Q: What does PET-MAD-S 1.6 (machine-learned potential) give for a monoclinic Pb2STe(001) slab [C2/m, monoclinic] (7.2 Å film)?
A: The surface energy is 0.39 J/m².

Task: estimate the B3LYP result for Li2O [Fm-3m].
Answer: computed largest spacing between adjacent energy levels near the Fermi level 7.236 eV and computed highest occupied to lowest unoccupied eigenvalue gap 7.236 eV
As measured, it has a band gap of 8.0 eV.